{"compound": "Pd2AuZn3", "space_group": "#123", "system": "neutral Zn-on-Pd antisite, calculated in a cell of 24 atoms", "method": "r²SCAN", "DOS near EF (about ±0.4 eV) [states/eV per atom]": 0.316}
{"compound": "Pd6AlSn2", "space_group": "#189", "method": "SevenNet-0 (machine-learned potential)", "remark": "doubtful: it relaxed to a cell whose proportions differ from the given one's by over 8%", "C44 [GPa]": 30.64, "Poisson's ratio (Voigt–Reuss–Hill average)": 0.416, "longitudinal wave velocity of the polycrystalline aggregate [km/s]": 4.113, "transverse elastic wave velocity in the polycrystal [km/s]": 1.560, "elastic Debye temperature θD [K]": 207.1}
{"compound": "Fe2AlSi (110) surface", "space_group": "#123", "system": "3.9 Å slab", "method": "HSE06", "remark": "doubtful: it includes the strain energy of another functional's geometry", "surface formation energy [J/m^2]": 0.87}
{"compound": "MgCu2SiS4", "space_group": "Pmn21", "system": "Mo substituting for Mg, 1 in 4", "method": "HSE06", "energy of substitution [eV]": 4.20}
{"compound": "HfCuSn", "space_group": "P63mc", "system": "Zr substituting for Hf, 1 in 12", "method": "PBEsol", "energy of substitution [eV]": -0.38}
{"compound": "KAgSe", "space_group": "P4/nmm", "method": "HSE06", "volume [Å3/atom]": 26.5, "lab value": "volume 25.84 Å³/atom (diffraction)"}
{"compound": "Co2PtNi8 (100) surface", "space_group": "#12", "system": "18.4 Å slab", "method": "PBEsol", "theoretical VBM–CBM gap [eV]": 0.00}
{"compound": "KInTe2 (100) surface", "space_group": "#140", "system": "17.1 Å slab", "method": "HSE06", "surface formation energy [J/m^2]": 0.15}
{"compound": "Sc6As5Te", "space_group": "#12", "system": "Ga dopant on a Sc site (site 2 of 2), 1 of 18 replaced", "method": "r²SCAN", "energy of substitution [eV]": 3.83}
{"compound": "Ga3NP2 (100) surface", "space_group": "#119", "system": "7.3 Å slab", "method": "PBEsol+D3(BJ)", "electron affinity χ [eV]": 4.49}
{"compound": "Sc4Ru2GaSn", "space_group": "R-3m", "system": "neutral Sc vacancy (next to 1 Ga, 4 Ru, 6 Sc and 3 Sn), 32-atom cell", "method": "PBEsol", "DOS near EF (about ±0.4 eV) [states/eV per atom]": 0.541}
{"compound": "La2Ir3AgGa4", "space_group": "#115", "system": "neutral La-on-Ga antisite (site 2 of 3), calculated in a cell of 30 atoms", "method": "r²SCAN", "DOS near EF (about ±0.4 eV) [states/eV per atom]": 0.583}